* CaSeF6 [R-3]: r2SCAN EFG Vzz (F) 13.7 ×10²¹ V/m², ηQ(F) 0.08
* Y3HfFe8 [R3m]: r2SCAN logarithmic volume derivative of the magnetic moment 0.90, B 114 GPa
* dirubidium uranium hexafluoride (Rb2UF6) [Immm]: r²SCAN+U V/N 18.9 Å³ per atom; vs measured: Rb2UF6 (Cmcm): volume = 17.70 Å³/atom (diffraction)
* C38H24Co2N6O10 [P-1]: r²SCAN+rVV10 bulk modulus divided by modulus of rigidity 2.67, longitudinal wave speed cL 4.89 km s⁻¹, transverse sound velocity 2.44 km s⁻¹, Debye-averaged speed of sound 2.74 km s⁻¹, characteristic Debye temperature Θ 383 K, lower limit of lattice thermal conductivity 1.2 W m-1 K-1
* C13H17NO3 [Cc]: r²SCAN+rVV10 ΔE(VB1–VB2) 0.00 eV
* K3Na3CoBr8 [R-3m]: HSE06 size of the largest magnetic moment inside any cobalt atomic sphere 2.72 μ_B
* FeNi2Rh [I-4m2]: r2SCAN real part ε1 of the complex permittivity for 633 nm light -6.0, imaginary part of the dielectric function at 633 nm 36
* Hf3Cu2Ga4 [C2/m]: r2SCAN heat of formation -0.47 eV/atom
* AcSc(PO4)2 [P-3m1]: r2SCAN V/N 13.9 Å³ per atom
* TiTa2Cr [P4/mmm]: r2SCAN maximum spin moment within an atomic sphere 0.63 μ_B
* K4SrSi3O9 [Ama2]: r2SCAN heat of formation -2.77 eV/atom
* La2FeGe3 [Fmmm]: r2SCAN average QTAIM atomic volume of La 23.0 Å3, average QTAIM atomic volume of Fe 18.3 Å3, average QTAIM atomic volume of Ge 24.4 Å3
* Mg4Sb2N [I4/mmm]: r2SCAN shortest Mg–N distance 2.15 angstrom, shortest Mg–Sb distance 2.92 angstrom
* SrRuIrGe2 [I-4m2]: r2SCAN unscreened intraband plasma energy 3.71 eV, unscreened plasma energy (minimum over polarisation directions) 3.21 eV, lowest-energy plasmon 14.41 eV, solar absorptance at zero transmittance 54 %, luminous transmittance T_lum for a 10 nm thin film 34 %, spectral width of the indefinite-permittivity range 0.00 eV
* ScAgGa2 [Pnma]: r2SCAN n(Sc 3d) per atom summed over filled states 1.9, scandium 3d band centre (filled states only, Fermi level at zero) -2.29 eV, n(Ag 4d) per atom summed over filled states 9.7, silver 4d band centre (filled states only, Fermi level at zero) -5.90 eV, n(Ga 4s) per atom summed over filled states 1.1, gallium 4s band centre (filled states only, Fermi level at zero) -7.35 eV
* Li4Mg2HgTl [P-4m2]: r2SCAN R at λ = 450 nm 63 %, R at λ = 550 nm 26 %, R at λ = 633 nm 67 %, R at λ = 650 nm 74 %
* Ti2MnCu [P4/mmm]: r2SCAN average QTAIM atomic volume of Ti 10.3 Å3, average QTAIM atomic volume of Mn 16.6 Å3, average QTAIM atomic volume of Cu 17.2 Å3
* Tl3Ho2ScS6 [C2/m]: r²SCAN+rVV10 heat of formation -1.69 eV/atom
* V6AlSb [Pm-3]: r2SCAN plasma energy 2.83 eV, root mean square (RMS) electron velocity on the Fermi surface 1.98 ×10⁵ m/s, interconnect figure of merit ρλ 13.7 ×10⁻¹⁶ Ω m², current spin polarisation P -30 %
* Y4AuBiSe2 [P2/m]: r²SCAN+rVV10 plasma energy 2.72 eV, root mean square (RMS) electron velocity on the Fermi surface 3.90 ×10⁵ m/s, interconnect figure of merit ρλ 27.3 ×10⁻¹⁶ Ω m², minimum plasma frequency 2.31 eV, largest principal plasma frequency 3.02 eV, ρλ along the most favorable axis 22.6 ×10⁻¹⁶ Ω m²
* 2H-copper aluminum dioxide: r²SCAN shifted to the HSE06 gap ordinary refractive index at 589 nm 2.36, c-axis refractive index at 589 nm 1.99
* Ca2LaPaSe6 [R3]: r²SCAN+rVV10 heat of formation -1.97 eV/atom
* Fe3Ni4Al [I4/mmm]: r2SCAN λ at the reflectance dip 720 nm, reflectivity at the dip 55 %
* Ag2FeF6 [C2/m]: r2SCAN Curie temperature 240 K, mean-field ordering temperature 306 K, Curie-Weiss temperature θCW 306 K, magnon bandwidth W 56 meV